Computed values

CrNi4Tl (space group P3m1, no. 156) | PBE | volume 13.2 Å³/atom
hcp Sr (space group P63/mmc) | PBEsol (remark: doubtful) | density of states within about 0.2 eV of the Fermi level 1.305 states/eV per atom
orthorhombic tridymite (silica) (space group C2221, no. 20), +2.4% biaxial strain in the (001) plane, other dimensions held | non-SCC DFTB (tight binding) | energy relative to the unstrained cell 3.884 meV/atom | mean in-plane stress, positive in tension 1.882 GPa
strontium carbide-II, -3% uniaxial strain along [001] | PBE (remark: without LO-TO splitting) | highest zone-center phonon frequency 1868 cm-1; vs lab value: unstrained SrC2 (I4/mmm): highest zone-centre phonon = 1847 cm⁻¹ (powder, Raman)
NbWSi4 (space group C2/m, no. 12) | LDA | volume 13.7 Å³/atom
TaAsBr, sheet | PBE (remark: without LO-TO splitting) | highest zone-center phonon frequency 235 cm-1
β′-molybdenum trioxide, +1% biaxial strain in the (001) plane | MACE-MPA-0 (machine-learned potential) | volume 14.8 Å³/atom; vs lab value: unstrained MoO3 (P21/c): volume = 13.34 Å³/atom (diffraction)
Sc3In2N5 (space group I4/mmm) | PBEsol | computed smallest direct gap 0.336 eV
tetragonal BiOCl (space group P4/nmm) | PBE+D3(BJ) (remark: without LO-TO splitting) | highest zone-center phonon frequency 466 cm-1
PbGeSSe (space group Pmc21, no. 26), -1.5% biaxial strain in the (010) plane | PBEsol | volume 23.2 Å³/atom
V3PtZn8 (space group P4/mmm, no. 123) | LDA (remark: not the ground state) | density of states within about 0.4 eV of the Fermi level 0.698 states/eV per atom | largest spin moment on one atom 0.000 μB
InGaAs2 (space group P-4m2, no. 115), on the lattice of InGaP2 | PBE | elastic constant C33 120.6 GPa | elastic constant C44 42.30 GPa
Ga4Se3S (space group P3m1, no. 156), -1% biaxial strain in the (0001) plane | HSEsol | computed smallest direct gap 1.934 eV
delta2-molybdenum mononitride, +1.5% biaxial strain in the (0001) plane | RPBE | density of states within about 0.2 eV of the Fermi level 0.474 states/eV per atom | mean Fermi velocity 6.883 10⁵ m/s
NaZnHBr2 (space group Pmmm, no. 47), at 15 GPa | PBEsol | lattice constant a 3.272 Å | lattice constant b 3.414 Å | lattice constant c 6.899 Å | density 5.370 g/cm³ | mean distance to the nearest neighbour 2.235 Å | shortest distance from Na to its first shell of neighbours 2.847 Å
Co3Fe (space group Pm-3m, no. 221) | LAK | net magnetic moment 2.10 μB/atom
Cs3TaO8 (space group I-42m, no. 121), -1.5% biaxial strain in the (110) plane | PET-OMat-S (machine-learned potential) | energy relative to the unstrained cell 0.774 meV/atom | mean in-plane stress, positive in tension -0.426 GPa
HZO (space group Pc, no. 7), +0.5% biaxial strain in the (010) plane | r²SCAN | energy relative to the unstrained cell 0.457 meV/atom | mean in-plane stress, positive in tension 1.263 GPa
W4SSe7 (space group Pm, no. 6), -1% biaxial strain in the (001) plane | GFN1-xTB (tight binding) | hole mass (harmonic mean over directions) 0.901 m_e | energy relative to the unstrained cell 2.427 meV/atom | mean in-plane stress, positive in tension -2.136 GPa
Be2Ir4GaAl (space group R-3m, no. 166), -1.6% biaxial strain in the (0001) plane | PET-OMat-S (machine-learned potential) | energy relative to the unstrained cell 7.736 meV/atom | mean in-plane stress, positive in tension -6.210 GPa
PtCu (space group P4/mmm, no. 123), at 9 GPa | PBEsol | lattice constant a 2.706 Å | lattice constant c 3.496 Å | density 16.78 g/cm³ | mean distance to the nearest neighbour 2.592 Å | shortest distance from Pt to its first shell of neighbours 2.592 Å | longest distance from Pt to its first shell of neighbours 2.706 Å; vs lab value: PtCu (hongshiite, R-3m) at ambient pressure: density = 15.63 g/cm³
austenite (iron) | PBEsol (remark: not the ground state) | density of states within about 0.2 eV of the Fermi level 1.636 states/eV per atom | mean Fermi velocity 3.776 10⁵ m/s | spin polarisation near the Fermi level -8.20 % | largest spin moment on one atom 0.397 μB; vs lab value: ordered moment = 0.7 μB (γ, for Fe, neutron diffraction)
AlBN2 (space group P-6m2) | LDA | computed smallest direct gap 2.212 eV
2H-tungsten diselenide (space group P63/mmc, no. 194), -0.8% biaxial strain in the (0001) plane | LDA | volume 19.2 Å³/atom; vs lab value: unstrained WSe2 (P63/mmc): volume = 20.26 Å³/atom (diffraction)